Relaxed structures from a DFT study of 3C-SiC (F-43m) with Mg on 1.56% of the C sites (7.6×10²⁰ cm⁻³); periodic array of neutral dopants, at the undoped r2SCAN lattice

They can include metastable forms, forms that only their symmetry keeps from distorting, and reference structures, such as a clean host or a free molecule. Many lattices were held, and may come from another functional.

A doped cell (63 C, 1 Mg and 64 Si atoms), relaxed in r2SCAN on the undoped crystal's lattice:
128
Lattice="0 8.7134 8.7134 8.7134 0 8.7134 8.7134 8.7134 0" pbc="T T T"
Si 2.197 2.184 0.019
Si 6.53 6.516 0.019
Si 8.74 8.687 0.354
C 3.282 3.266 1.104
C 5.447 5.431 1.104
C 1.117 1.177 1.196
C 7.536 7.596 1.196
Si 2.2 0.013 2.196
Si 2.186 4.349 2.186
Si 4.365 6.527 2.186
Si 8.7 6.514 2.196
C 3.285 1.09 3.289
C 1.094 3.264 3.271
C 5.46 3.253 3.282
C 3.282 5.431 3.269
C 7.623 5.429 3.289
C 5.449 7.62 3.271
C 9.796 7.631 3.267
C 7.614 9.813 3.271
Si 10.885 6.542 4.35
Si 4.37 4.343 4.365
Si 2.197 6.516 4.351
Si 6.539 6.531 4.361
Si 8.709 8.717 4.356
Si 10.896 10.888 4.361
C 3.285 3.246 5.445
C 1.117 5.339 5.358
C 5.467 5.429 5.445
C 9.805 5.446 5.45
C 3.375 7.596 5.358
C 7.625 7.626 5.446
C 11.981 7.621 5.45
C 5.449 9.813 5.436
C 9.801 9.802 5.446
C 7.614 11.978 5.436
C 5.455 1.078 5.457
C 7.635 3.258 5.457
Si 2.2 4.339 6.522
Si 6.538 4.353 6.543
Si 10.901 4.364 6.536
Si 4.374 6.514 6.522
Si 8.714 6.536 6.535
Si 13.063 6.526 6.536
Si 6.534 8.717 6.531
Si 10.89 8.713 6.535
Si 8.709 10.892 6.531
Si 13.074 10.889 6.543
Si 8.733 2.232 6.555
Si 2.532 8.687 6.562
Si 15.195 8.694 6.555
Si 8.74 14.895 6.562
C 5.436 3.278 7.629
C 9.819 3.277 7.641
C 7.628 5.446 7.627
C 11.986 5.441 7.632
C 3.209 5.505 7.576
C 5.445 7.631 7.618
C 9.805 7.622 7.627
C 14.15 7.607 7.641
C 7.625 9.802 7.623
C 11.981 9.799 7.627
C 5.449 11.978 7.629
C 9.796 11.982 7.618
C 7.645 1.069 7.664
C 3.375 9.891 7.652
C 7.536 14.052 7.652
Si 1.899 6.814 8.434
Si 4.301 4.412 8.685
Si 8.714 4.364 8.723
Si 6.528 6.542 8.707
Si 10.895 6.532 8.716
Si 4.374 8.726 8.735
Si 8.714 8.713 8.712
Si 13.063 8.713 8.723
Si 6.539 10.888 8.718
Si 10.885 10.898 8.707
Si 15.241 10.899 8.73
Si 4.365 13.062 8.721
Si 8.7 13.053 8.735
C 3.209 7.672 9.744
C 9.754 14.218 9.744
C 7.616 3.28 9.806
C 9.811 5.441 9.808
C 5.419 5.466 9.782
C 7.628 7.621 9.802
C 11.986 7.616 9.808
C 5.467 9.803 9.82
C 9.805 9.799 9.802
C 14.146 9.81 9.806
C 7.623 11.959 9.82
C 11.96 12.008 9.782
Si 4.301 6.563 10.836
Si 10.863 13.125 10.836
Si 6.507 4.375 10.873
Si 8.714 6.526 10.884
Si 6.538 8.705 10.895
Si 10.901 8.713 10.884
Si 15.21 8.722 10.925
Si 4.37 10.884 10.905
Si 8.722 10.889 10.895
Si 13.052 10.92 10.873
Si 17.419 10.93 10.925
Si 6.543 13.056 10.905
C 7.616 5.442 11.968
C 5.436 7.619 11.971
C 9.819 7.607 11.972
C 7.635 9.791 11.99
C 11.984 9.81 11.968
C 9.808 11.991 11.971
C 14.146 11.994 11.968
C 11.96 14.18 11.954
Si 8.733 8.694 13.017
Si 13.103 8.722 13.032
Si 17.419 13.037 13.032
Si 13.052 13.088 13.042
Si 6.548 10.879 13.083
Si 10.908 10.899 13.063
Si 15.239 10.901 13.061
Si 8.722 13.066 13.073
Si 15.241 15.232 13.063
Si 13.074 17.418 13.073
C 7.645 7.585 14.18
C 9.842 9.782 14.18
C 11.984 11.994 14.151
C 14.146 14.156 14.151
Si 13.103 10.93 15.24
Si 15.21 13.037 15.24
Mg 9.01 8.417 15.545

A doped cell (63 C, 1 Mg and 64 Si atoms, net moment 2 μB), relaxed in r2SCAN on the undoped crystal's lattice:
128
Lattice="0 8.7134 8.7134 8.7134 0 8.7134 8.7134 8.7134 0" pbc="T T T"
Si 4.356 4.357 0
C 1.127 1.099 1.099
C 3.269 3.267 1.088
C 5.446 5.444 1.088
C 7.615 7.586 1.099
Si 2.18 4.356 2.175
Si 4.358 6.533 2.175
C 3.269 1.088 3.267
C 1.094 3.271 3.271
C 5.448 3.265 3.265
C 3.273 5.44 3.261
C 7.625 5.444 3.267
C 5.442 7.62 3.271
C 9.8 7.627 3.269
C 7.617 9.81 3.329
Si 2.186 6.527 4.342
Si 4.356 0 4.357
Si 2.18 2.175 4.356
Si 4.36 4.353 4.353
Si 8.713 4.357 4.357
Si 6.538 6.533 4.356
Si 10.892 6.535 4.359
Si 8.71 8.717 4.375
Si 6.528 10.898 4.378
C 5.446 1.088 5.444
C 3.273 3.261 5.44
C 7.625 3.267 5.444
C 1.11 5.41 5.41
C 5.453 5.44 5.44
C 9.802 5.446 5.446
C 3.303 7.603 5.41
C 7.624 7.619 5.448
C 11.981 7.625 5.446
C 5.44 9.804 5.449
C 9.808 9.803 5.448
C 7.623 11.987 5.449
Si 4.358 2.175 6.533
Si 2.186 4.342 6.527
Si 6.538 4.356 6.533
Si 10.892 4.359 6.535
Si 4.372 6.527 6.527
Si 8.712 6.534 6.534
Si 13.067 6.535 6.535
Si 6.536 8.714 6.532
Si 10.893 8.714 6.534
Si 8.713 10.891 6.532
C 7.615 1.099 7.586
C 5.442 3.271 7.62
C 9.8 3.269 7.627
C 3.303 5.41 7.603
C 7.624 5.448 7.619
C 11.981 5.446 7.625
C 5.446 7.622 7.622
C 9.803 7.624 7.624
C 14.158 7.627 7.627
C 3.304 9.83 7.624
C 7.624 9.802 7.623
C 11.978 9.803 7.619
C 5.445 11.982 7.625
C 9.805 11.98 7.622
C 7.597 14.123 7.624
Mg 0.69 8.023 8.023
Si 8.71 4.375 8.717
Si 6.536 6.532 8.714
Si 10.893 6.534 8.714
Si 4.367 8.713 8.713
Si 8.714 8.713 8.713
Si 13.052 8.717 8.717
Si 6.535 10.892 8.712
Si 10.894 10.891 8.714
Si 15.214 10.926 8.75
Si 8.713 13.06 8.713
Si 13.083 13.057 8.717
Si 11.019 15.121 8.801
Si 16.824 9.316 9.316
C 7.617 3.329 9.81
C 5.44 5.449 9.804
C 9.808 5.448 9.803
C 3.304 7.624 9.83
C 7.624 7.623 9.802
C 11.978 7.619 9.803
C 5.449 9.802 9.802
C 9.804 9.802 9.802
C 14.098 9.81 9.81
C 7.624 11.978 9.802
C 11.977 11.987 9.804
C 9.803 14.123 9.83
Si 6.528 4.378 10.898
Si 8.713 6.532 10.891
Si 6.535 8.712 10.892
Si 10.894 8.714 10.891
Si 15.214 8.75 10.926
Si 4.357 10.89 10.89
Si 8.714 10.892 10.892
Si 13.049 10.898 10.898
Si 17.39 10.926 10.926
Si 6.537 13.07 10.89
Si 10.896 13.057 10.907
Si 8.72 15.24 10.9
Si 13.083 15.244 10.907
Si 10.9 17.42 10.9
C 7.623 5.449 11.987
C 5.445 7.625 11.982
C 9.805 7.622 11.98
C 7.624 9.802 11.978
C 11.977 9.804 11.987
C 9.802 11.982 11.982
C 14.156 11.984 11.984
C 11.981 14.159 11.985
Si 8.713 8.713 13.06
Si 13.083 8.717 13.057
Si 6.537 10.89 13.07
Si 10.896 10.907 13.057
Si 13.067 13.073 13.073
Si 17.423 13.057 13.057
Si 15.233 15.244 13.057
C 7.597 7.624 14.123
C 9.803 9.83 14.123
C 11.981 11.985 14.159
C 14.155 14.159 14.159
Si 11.019 8.801 15.121
Si 17.339 15.121 15.121
Si 8.72 10.9 15.24
Si 13.083 10.907 15.244
Si 15.233 13.057 15.244
Si 15.24 17.42 15.24
Si 10.9 10.9 17.42
Si 15.24 15.24 17.42
